First-principles data

Calculations on brannerite-type manganese metavanadate with r2SCAN (remark: the magnetic order is undecided) yield a maximum on-site magnetic moment of 3.94 μB, a magnetic polarization J of 0.00 T and an energy gain of the FM state over the most stable alternative spin configuration of -1 meV per magnetic atom.
Calculations on Al1 Gd1 Si1 (space group No. 109) with r2SCAN yield a mean atomic volume of 20.6 Å^3/atom.
Calculations on F6 Na2 Tc1 (space group No. 136) with r2SCAN yield a formation energy of -2.80 eV per atom.
With r2SCAN, we obtain for Mg1 Pb1 (space group No. 187) a magnetic moment per atom of 0.00 Bohr magnetons per atom.
Calculations on Ca2 O6 Os1 Rh1 (space group No. 14) with r2SCAN yield a calculated band gap E_g of 0.08 eV.
Calculations on Cs1 O1 Rb1 (space group No. 216) with HSE06 yield a calculated band gap E_g of 2.73 eV.
Calculations on CrTiOsO6 (space group P42nm) with r2SCAN+U yield a maximum on-site magnetic moment of 2.32 μB, a magnetic polarization J of 0.00 T and an energy gain of the FM state over the most stable alternative spin configuration of -79.3 meV per magnetic atom.
With r2SCAN, we obtain for Mn1 N1 Ni3 (space group No. 221) a formation energy of -0.14 eV per atom.
With PBE, we obtain for Os1 P1 Ti1 (space group No. 189) a formation energy of -0.84 eV per atom.
Calculations on B4 Sn1 Ti3 (space group No. 187) with r2SCAN yield a mean atomic volume of 11.2 Å^3/atom.
With r2SCAN, we obtain for Cu1 K1 Mn3 P3 (space group No. 59) a formation energy of -0.47 eV per atom.
Calculations on SrLuCuTe3 (space group Cmcm) with r2SCAN yield a magnetic moment per atom of 0.00 Bohr magnetons per atom.
Calculations on SiClF3 (trifluorochlorosilane) (space group No. 160) with r2SCAN yield a magnetic moment per atom of 0.00 Bohr magnetons per atom.
Calculations on Bi2 Cs4 Hg1 (space group No. 166) with the RPA on the volume (on PBEsol's orbitals) yield a V_RPA of 55.29 Å^3/atom.
With r2SCAN, we obtain for ordered Cs0.5Na0.5Cu3S2 (space group No. 12) a calculated density of 5.02 g/cm3 and an atomisation energy per atom of 3.61 eV per atom.
With r2SCAN+rVV10, we obtain for rock-salt strontia a magnetic moment per atom of 0.00 Bohr magnetons per atom.
Calculations on Li2 N2 Np1 (space group No. 164) with r2SCAN yield a maximum on-site magnetic moment of 2.70 μB, a magnetic polarization J of 0.00 T and an energy gain of the FM state over the most stable alternative spin configuration of -1 meV per magnetic atom.
Calculations on trirutile Cr2MoO6 with r2SCAN+U yield a formation energy of -2.17 eV per atom.
With r2SCAN+rVV10, we obtain for ordered La2SnI0.5Cl1.5 (space group No. 156) a mean atomic volume of 33.0 Å^3/atom.
With r2SCAN+U, we obtain for La2MgNiO6 (space group R-3) a calculated density of 6.65 g/cm3 and a formation energy with respect to competing phases of -9 meV per atom.
With r2SCAN+rVV10, we obtain for Bi3 In1 Se8 Sn2 (space group No. 12) a magnetic moment per atom of 0.00 Bohr magnetons per atom.
Calculations on 1T-tantalum diselenide (space group No. 164) with PBE yield a magnetic moment per atom of 0.00 Bohr magnetons per atom.
Calculations on Al1 Ta2 Zn3 (space group No. 166) with r2SCAN yield a formation energy of -0.25 eV per atom.
With PBE, we obtain for Cu1 Rb2 S4 Ta1 (space group No. 70) a mean atomic volume of 29.8 Å^3/atom. When it is measured, the volume is 28.19 Å³/atom (diffraction).